DFT results

Fr2MoCuI6 (Fm-3m), at 1 GPa
functional: PBEsol+U
remark: not the ground state
V/N: 34.7 Å^3/atom

CdTiTeO₆ (P312)
functional: DFT (LDA)
ΔEf: -2.06 eV atom⁻¹

KIrS₂ (R3m), -1.5% uniaxial strain parallel to [0001]
functional: DFT-HSE06
V/N: 19.9 Å^3/atom

Bi₂SbAsSe₂Te₄ (Pm)
functional: r2SCAN0
calculated electronic band gap: 1.33 eV

Nb₂TaMo₂ (I4/mmm)
functional: DFT-PBEsol
bulk resistivity × MFP, basal plane: 5.714 10⁻¹⁶ Ω m²
ρλ along the c-axis: 7.196 10⁻¹⁶ Ω m²
VRH Poisson's ratio: 0.340
polycrystalline longitudinal sound velocity: 5.439 km/s
vt (polycrystal): 2.678 km/s
Debye temperature (elastic): 351.2 K

Be₄ZrTi (Immm), +0.5% biaxial strain parallel to (001)
functional: PET-MAD-S 1.6 (machine-learned potential)
remark: without LO-TO splitting
top zone-centre optical mode: 608 1/cm

1T-hafnium diselenide (P3̄m1)
functional: rVV10
remark: doubtful
κL,c(300 K): 1.737 W/m·K

MgYPt2 (P4/mmm)
functional: LDA+SOC
density of states N(E) averaged over approximately EF ± 0.2 eV: 0.349 states/eV per atom
mean magnitude of the group velocity on the Fermi surface: 6.137 10⁵ m/s

Sc2RuIn (P4/mmm)
functional: PET-MAD-S 1.6 (machine-learned potential)
V/N: 19.2 Å^3/atom
experiment: volume = 19.23 Å³/atom (293 K, diffraction)

Pt₂Al₃ (I4/mmm)
functional: DFT-PBEsol
ρλ along the c-axis: 55.20 10⁻¹⁶ Ω m²

PbWO₃ (Pm3̄m)
functional: DFT-HSE06
ΔEf: -1.37 eV atom⁻¹

SrMgLa2 (Pmm2)
functional: DFT-r2SCAN
density of states N(E) averaged over approximately EF ± 0.2 eV: 1.125 states/eV per atom
mean magnitude of the group velocity on the Fermi surface: 2.769 10⁵ m/s
orientationally averaged unscreened plasma frequency: 3.175 eV
mean ρ0 × λ over crystal directions: 18.03 10⁻¹⁶ Ω m²